DFT results

At the r2SCAN level, IrLaCa₃ [P4/mmm] shows a cell volume per atom of 36 Å^3/atom.

According to r2SCAN+U, Cu₂O₄Se [C2/m] has a cell volume per atom of 15 Å^3/atom.

According to r2SCAN+rVV10, CdCu₂GeTeSe₃ [Cm] has a cell volume per atom of 24 Å^3/atom.

According to r2SCAN+rVV10, Ir2GaAl [Fm-3m] has a cell volume per atom of 14 Å^3/atom.

According to r2SCANh, 3R-ScAgO₂ has a cell volume per atom of 14 Å^3/atom.

At the r2SCAN level, Os8Al4Ge3Si6 [Cc] shows a cell volume per atom of 14 Å^3/atom.

According to r2SCAN, Tl3Ta4O12 [R-3m] has a cell volume per atom of 16 Å^3/atom.

According to r2SCAN, BeK₂Si₄ [F4̄3m] has a cell volume per atom of 23 Å^3/atom.

According to r2SCAN+rVV10, CuBiOS [P4/nmm] has a cell volume per atom of 16 Å^3/atom.

At the r2SCAN level, Y2TiN3 [P63/mmc] shows a cell volume per atom of 13 Å^3/atom.

According to r2SCAN, PbTl [P6₃/mmc] has a cell volume per atom of 31 Å^3/atom.

According to r2SCAN+rVV10, BaRb₂GeTe₄ [P1] has a cell volume per atom of 40 Å^3/atom.

According to r2SCAN+rVV10, Bi2GaAsTe6 [R3] has a cell volume per atom of 34 Å^3/atom.

At the r2SCAN level, SnZn₂Si₂As₂Se [P4̄m2] shows a cell volume per atom of 23 Å^3/atom.

At the r2SCAN+rVV10 level, Hg2SnSe4 [P212121] shows a cell volume per atom of 29 Å^3/atom. Measurements on Hg2SnSe4 (I-4) find a volume of 27.55 Å³/atom (diffraction).

According to r2SCAN, AgLi₂Sb [F4̄3m] has a cell volume per atom of 18 Å^3/atom. Experimentally, it has a volume of 17.83 Å³/atom (diffraction).

According to r2SCAN, Ti₂La₃Ge₂Si₂N₁₁ [P4₂bc] has a cell volume per atom of 14 Å^3/atom.

At the PBEsol level, ZnSc₃O [Pm3̄m] shows a cell volume per atom of 16 Å^3/atom.

At the r2SCAN+rVV10 level, As2S3 [R3c] shows a cell volume per atom of 26 Å^3/atom. Experiment gives As2S3 (P21/c) a volume of 23.38 Å³/atom (diffraction).

According to r2SCAN+rVV10, HfCs₄Se₄ [P4̄3n] has a cell volume per atom of 42 Å^3/atom.

At the r2SCAN+rVV10 level, NaBi2 [Cmcm] (no spin) shows a cell volume per atom of 29 Å^3/atom.

At the HSE06 level, CaInGaO4 [Pnma] shows a cell volume per atom of 11 Å^3/atom.

At the r2SCAN level, AgIn5S8 [F-43m] shows a cell volume per atom of 23 Å^3/atom.

At the r2SCAN level, marcasite-type OsP₂ shows a cell volume per atom of 15 Å^3/atom. Experimentally, OsP2 (Pnnm) has a volume of 14.45 Å³/atom (120 K, diffraction).

According to r2SCAN+rVV10, Ca₂Ge₃F₁₅ [P1] has a cell volume per atom of 13 Å^3/atom.

According to r2SCAN+rVV10, NHF₆ [R3m] has a cell volume per atom of 10 Å^3/atom.

According to r2SCAN, Fe₂Lu₃Si₃ [Cmcm] has a cell volume per atom of 17 Å^3/atom.

According to r2SCAN+U, V₆Mg₄Ca₅O₂₄ [I4₁22] has a cell volume per atom of 12 Å^3/atom.

According to r2SCAN+rVV10, Cd₄Ba₉Sb₈Te [Pbam] has a cell volume per atom of 37 Å^3/atom.

According to r2SCAN, Pd₂BaO₃ [Cmmm] has a cell volume per atom of 16 Å^3/atom.

At the rev-vdW-DF2 level, SiC₂N₄ [Pn3̄m] shows a cell volume per atom of 21 Å^3/atom.

At the PBEsol level, AlNb₆Ti [R3̄m] shows a cell volume per atom of 17 Å^3/atom.